First-principles data

Experimentally, FeVO4 (P-1) has an ordered moment of 4.51 μB (for Fe, the largest of three sites, along the ellipse's major axis, at 2 K, by neutron diffraction). At the r2SCAN+U level, wolframite-type FeVO₄ shows a largest local moment of 3.90 μB, a saturation magnetisation μ_0M_s of 0.00 T and a lowest energy among non-FM spin configurations, referenced to FM of -28 meV per magnetic atom. At the r²SCAN level, tetragonal niobium iron silicide Nb₄FeSi in P4/mcc shows a largest local moment of 1.86 μB, a saturation magnetisation μ_0M_s of 0.00 T, a modulus of the electron spin polarization P(E_F) of 0.00 % and a lowest energy among non-FM spin configurations, referenced to FM of -19 meV per magnetic atom. In the lab, BaMo(PO4)2 (C2/m) shows an ordered moment of 1.42 μB (for Mo, with a calculated covalent form factor, at 1.5 K, by neutron diffraction, on a powder). At the r2SCAN+U level, yavapaiite-type BaMo(PO₄)₂ shows a largest local moment of 1.10 μB, a saturation magnetisation μ_0M_s of 0.00 T and a lowest energy among non-FM spin configurations, referenced to FM of -7 meV per magnetic atom. According to r²SCAN, mu-Nb₆Fe₇ has a largest local moment of 2.72 μB, a saturation magnetisation μ_0M_s of 0.00 T, a modulus of the electron spin polarization P(E_F) of 0.00 % and a lowest energy among non-FM spin configurations, referenced to FM of -21 meV per magnetic atom. Experiment gives Sr2IrO4 (I41/acd) a saturation moment per atom of 0.02 μB (weak ferromagnetic moment from spin canting, approximate). Experiment gives Sr2IrO4 (tetragonal layered perovskite, I41/acd) an ordered moment of 0.36 μB (single crystal, for Ir, single-crystal neutron scattering). According to r²SCAN, tetragonal strontium iridium oxide Sr₂IrO₄ in I4/mmm (remark: the magnetic order is undecided) has a largest local moment of 0.42 μB, a saturation magnetisation μ_0M_s of 0.11 T, a modulus of the electron spin polarization P(E_F) of 64 % and a lowest energy among non-FM spin configurations, referenced to FM of 0.0 meV per magnetic atom. At the r²SCAN level, monoclinic titanium phosphide Ti₇P₄ in C2/m (remark: the magnetic order is undecided) shows a largest local moment of 0.12 μB, a saturation magnetisation μ_0M_s of 0.03 T, a modulus of the electron spin polarization P(E_F) of 9 % and a lowest energy among non-FM spin configurations, referenced to FM of 1 meV per magnetic atom. According to r²SCAN, tetragonal Cr-Pt compound CrPt₂ in I4/mmm has a largest local moment of 2.82 μB, a saturation magnetisation μ_0M_s of 0.00 T, a modulus of the electron spin polarization P(E_F) of 0.00 % and a lowest energy among non-FM spin configurations, referenced to FM of -382 meV per magnetic atom. In experiments on YbVO3 (Pnma), the ordered moment is 1.37 μB (for V, 1.5 K, neutron powder diffraction). According to r²SCAN, perovskite YbVO₃ has a largest local moment of 1.24 μB and a saturation magnetisation μ_0M_s of 0.21 T. At the r²SCAN level, tetragonal Fe-Ni compound Fe₇Ni₅ in P4/mmm shows a largest local moment of 2.95 μB, a saturation magnetisation μ_0M_s of 1.98 T, a modulus of the electron spin polarization P(E_F) of 58 % and a lowest energy among non-FM spin configurations, referenced to FM of 20 meV per magnetic atom. Experiment gives GdRh (phase not stated) a saturation moment per atom of 3.3 μB (4.2 K). According to r²SCAN, CsCl-type GdRh has a largest local moment of 7.08 μB, a saturation magnetisation μ_0M_s of 1.98 T, a modulus of the electron spin polarization P(E_F) of 1 % and a lowest energy among non-FM spin configurations, referenced to FM of 12 meV per magnetic atom. According to r²SCAN, tetragonal Ta-Ni-Cu compound TaNi₁₅Cu₄ in P4/mmm (remark: the magnetic order is undecided) has a largest local moment of 0.64 μB, a saturation magnetisation μ_0M_s of 0.34 T, a modulus of the electron spin polarization P(E_F) of 56 % and a lowest energy among non-FM spin configurations, referenced to FM of 0.0 meV per magnetic atom. When Ni2ScSbO6 (R3) is measured, the ordered moment is 1.72 μB (for Ni, 4 K, neutron powder diffraction). At the r2SCAN+U+rVV10 level, Ni2ScSbO6 in R3 shows a largest local moment of 1.68 μB, a saturation magnetisation μ_0M_s of 0.00 T and a lowest energy among non-FM spin configurations, referenced to FM of -15 meV per magnetic atom.